First-principles data

Q: What does DFT (PBEsol) give for NaSbO2 in No. 99 ((110)-plane biaxial strain: +2%, cell clamped out of plane)?
A: The mean distance to the nearest neighbour is 2.151 Å, the shortest distance from Sb to its first shell of neighbours is 2.103 Å and the longest distance from Sb to its first shell of neighbours is 2.103 Å.

Task: estimate the DFT (PBEsol) result for ordered In0.5Al1.5O3 in No. 146 (under biaxial strain of +2.4% in the (0001) plane).
Answer: mean in-plane stress, positive in tension 11.09 GPa

Q: What does DFT (LDA) give for BaCd2P2 in P-3m1 (+0.8% biaxial strain in the (0001) plane)?
A: The volume is 24.2 Å³/atom.

Q: What does DFT (r2SCAN) give for ordered Hf0.5Zr0.5N in No. 59 (remark: doubtful: it includes the strain energy of another functional's geometry)?
A: The formation energy is -1.96 eV/atom.

Q: What does DFT (PBE) give for Si2CGe in No. 25 (+4.5% shear, axes [100] and [001])?
A: The mean distance to the nearest neighbour is 2.087 Å, the shortest distance from C to its first shell of neighbours is 1.973 Å and the longest distance from C to its first shell of neighbours is 2.107 Å.

Q: What does DFT (PBE) give for ordered Ga0.5Al0.5As0.5Sb0.5 in No. 156 (at p = 0.5 GPa)?
A: The volume is 26.6 Å³/atom.

Task: estimate the DFT (PBE) result for Y3Si6N11 in P4bm.
Answer: formation energy -1.36 eV/atom

Q: What does HSE06@PBE give for ordered Sn0.25Ge0.5Si0.25O2 in No. 12 (uniaxial strain ∥ [001]: -0.5%)?
A: The calculated band gap is 3.73 eV.

As measured, WO3 (P21/c) has a volume of 13.24 Å³/atom (diffraction).
Q: What does rSCAN give for ReO3-type WO3?
A: The volume is 13.7 Å³/atom.

Q: What does DFT (PBE) give for MnFePtPd5 in No. 47?
A: The net magnetic moment is 1.10 μB/atom.

Q: What does PBE+D3(BJ) give for Bi4AsTe4Cl in C2/m (-1% biaxial strain in the (100) plane)?
A: The volume is 31.0 Å³/atom.

Q: What does DFT (LDA) give for Sn2S3Se in P3m1 (on the lattice of W2S3Se)?
A: The density of states within about 0.2 eV of the Fermi level is 0.487 states/eV per atom.

Q: What does WC give for Cs2PbCdBr6 in No. 123?
A: The calculated band gap is 0.63 eV.

Task: estimate the DFT (PBE) result for a 2D sheet of MoReS4 (isotropic in-plane strain of -0.8%).
Answer: work function 4.48 eV

Task: estimate the DFT (PBE) result for MgCdTe2 in P-4m2.
Answer: static dielectric constant 9.8

In experiments on SrO2 (I4/mmm), the volume is 13.76 Å³/atom (diffraction).
Q: What does WC give for SrO2 in No. 139?
A: The volume is 13.8 Å³/atom.

Measurements on HfO2 (phase not stated) find a density of 10 g/cm³.
Task: estimate the DFT (PBE) result for tetragonal HfO2.
Answer: density 10.38 g/cm³, mean distance to the nearest neighbour 2.064 Å, lattice constant a 3.589 Å, lattice constant c 5.229 Å and mean distance from the Hf site to its 4 nearest neighbours 2.064 Å

As measured, ZnS0.2Se0.8 (P63mc) has a band gap of 2.84 eV (nanostructure, UV-vis absorption edge).
Q: What does DFT (PBEsol) give for Zn5SSe4 in R3m (+0.5% biaxial strain in the (0001) plane)?
A: The calculated smallest direct gap is 1.268 eV.

Q: What does optB86b-vdW give for NbWSe4 in No. 187?
A: The density of states within about 0.2 eV of the Fermi level is 0.468 states/eV per atom.

Task: estimate the MACE-MPA-0 (machine-learned potential) result for PtCdSb3 in No. 107 (remark: doubtful: it includes the strain energy of another functional's geometry).
Answer: formation energy 0.06 eV/atom

Q: What does DFT (r2SCAN) give for a 2D sheet of SnCdSe2?
A: The lattice constant a is 4.027 Å, the lattice constant b is 11.20 Å, the mean distance to the nearest neighbour is 2.629 Å and the height between the outermost atoms is 3.373 Å.

Task: estimate the HSE06@PBE result for ordered W0.75Mo0.25O3 in No. 107 (at p = 3 GPa).
Answer: calculated smallest direct gap 2.018 eV

Task: estimate the DFT (PBEsol) result for Co9Cu5 in P3m1.
Answer: lattice constant a 2.466 Å, lattice constant c 28.50 Å, density 9.383 g/cm³, mean distance to the nearest neighbour 2.434 Å, shortest distance from Cu to its first shell of neighbours 2.466 Å and longest distance from Cu to its first shell of neighbours 2.534 Å

Q: What does DFT (PBEsol) give for TaSiC2 in P63mc?
A: The density is 7.915 g/cm³, the mean distance to the nearest neighbour is 1.959 Å, the lattice constant a is 3.206 Å, the lattice constant c is 10.99 Å and the mean distance from the Ta site to its 4 nearest neighbours is 2.074 Å.

Q: What does DFT (PBE) give for Ga2SiO5 in No. 58 (under biaxial strain of +1% in the (010) plane)?
A: The mean electron effective mass is 0.35 m_e.

Task: estimate the DFT (PBE) result for zinc-blende AlAs in F-43m (+1% biaxial strain in the (001) plane).
Answer: hole mass (harmonic mean over directions) 0.216 m_e, energy relative to the unstrained cell 1.499 meV/atom and mean in-plane stress, positive in tension 1.033 GPa

Task: estimate the PET-MAD-S 1.6 (machine-learned potential) result for HfZr2V2N5 in No. 166.
Answer: lowest optical phonon at the zone centre (negative if imaginary) 85.72 cm⁻¹

Task: estimate the MACE-MPA-0+D3(BJ) (machine-learned potential) result for In3Al3AsSb5 in No. 25 (under biaxial strain of -1% in the (001) plane).
Answer: energy relative to the unstrained cell 1.083 meV/atom and mean in-plane stress, positive in tension -0.573 GPa

Task: estimate the DFT (r2SCAN) result for AgCu2Ga in No. 123 (under biaxial strain of +3% in the (001) plane).
Answer: volume 13.8 Å³/atom

Task: estimate the PET-OMat-S (machine-learned potential) result for MnFeNi6 in No. 123 (under biaxial strain of +2.4% in the (001) plane).
Answer: volume 11.4 Å³/atom

Task: estimate the DFT (PBE) result for CaIn2Si2O8 in P-3c1.
Answer: mean electron effective mass 0.46 m_e

Q: What does DFT (PBE) give for Fe3NiB4 in Pm (+2.4% biaxial strain in the (010) plane)?
A: The net magnetic moment is 0.35 μB/atom.